Computed values

Calculations on W2Re2S4TeSe3 [#6] (1.5 GPa) with r2SCAN+rVV10 yield a near-Fermi-level density of states (DOS, window half-width ≈ 0.4 eV) of 0.368 states/eV per atom.
Calculations on TiV2MoN4 [#156] (P3m1 site ordering, fraction of unlike pairs = 4%) with PBE yield a near-Fermi-level density of states (DOS, window half-width ≈ 0.4 eV) of 0.431 states/eV per atom.
With r2SCAN, we obtain for WMo2N3 [#12] (C2/m site ordering, fraction of unlike pairs = 50%) a near-Fermi-level density of states (DOS, window half-width ≈ 0.4 eV) of 0.443 states/eV per atom.
Calculations on Ta2NbWAl12 [Pmmm] (at 20 GPa) with PBEsol (remark: doubtful) yield a near-Fermi-level density of states (DOS, window half-width ≈ 0.4 eV) of 0.203 states/eV per atom.
Calculations on Hf8Al4CN3 [P-3m1] with PBEsol yield a near-Fermi-level density of states (DOS, window half-width ≈ 0.4 eV) of 0.340 states/eV per atom.
With PBEsol, we obtain for Zr4Co2In5 [#10] (biaxially strained by +3% in the (001) plane, cell otherwise fixed) a near-Fermi-level density of states (DOS, window half-width ≈ 0.4 eV) of 0.573 states/eV per atom, a strain energy per atom of 21.91 meV/atom and a ⟨σ∥⟩ (tension positive) of 5.808 GPa.
Calculations on Ni3B [Pnma] (+2.4% uniaxial strain along [010]) with PBEsol yield a near-Fermi-level density of states (DOS, window half-width ≈ 0.4 eV) of 0.877 states/eV per atom, a strain energy per atom of 3.417 meV/atom and a longitudinal stress in uniaxial tension (+) or compression (−) of 4.898 GPa.
With SCAN, we obtain for VMo4Si10 [#139] a near-Fermi-level density of states (DOS, window half-width ≈ 0.4 eV) of 0.187 states/eV per atom.
Calculations on Mo3SnS8 [#44] with r2SCAN+D3(BJ)-ATM yield a near-Fermi-level density of states (DOS, window half-width ≈ 0.4 eV) of 0.192 states/eV per atom.
With PBEsol, we obtain for TiHf2NbO8 [#3] (remark: doubtful: the average over energy may be far from the value at the Fermi level itself, and can even change the other way) a near-Fermi-level density of states (DOS, window half-width ≈ 0.4 eV) of 0.329 states/eV per atom and a near-EF spin polarization of 52.49 %.
Calculations on W2Ta2Se7Te [#156] with PBE yield a near-Fermi-level density of states (DOS, window half-width ≈ 0.4 eV) of 0.388 states/eV per atom.
Calculations on MgCuO2 [#99] with LDA (remark: doubtful: it relaxed to a cell whose proportions differ from the given one's by over 8%) yield a near-Fermi-level density of states (DOS, window half-width ≈ 0.4 eV) of 0.284 states/eV per atom.
Calculations on SrMn2As2 [#164] (ferromagnetic) with PBEsol yield a near-Fermi-level density of states (DOS, window half-width ≈ 0.4 eV) of 0.814 states/eV per atom, a near-EF spin polarization of -8.45 % and a highest spin moment of any atom of 2.372 μB. In the lab, SrMn2As2 (trigonal CaAl2Si2-type, P-3m1) shows an ordered moment of 3.6 μB (for Mn, neutron diffraction).
Calculations on TiTaCo8Cu2 [#160] ([0001] axis strained by -3%, remaining dimensions unchanged) with vdW-DF-C09 yield a near-Fermi-level density of states (DOS, window half-width ≈ 0.4 eV) of 1.253 states/eV per atom, a near-EF spin polarization of -43.17 % and a highest spin moment of any atom of 0.910 μB.
With optB88-vdW, we obtain for Co8SiGe3 [P-6m2] (remark: doubtful: the average over energy may be far from the value at the Fermi level itself, and can even change the other way) a near-Fermi-level density of states (DOS, window half-width ≈ 0.4 eV) of 1.218 states/eV per atom.
With r2SCAN, we obtain for TaNbAl10 [P312] (remark: doubtful) a near-Fermi-level density of states (DOS, window half-width ≈ 0.4 eV) of 0.454 states/eV per atom.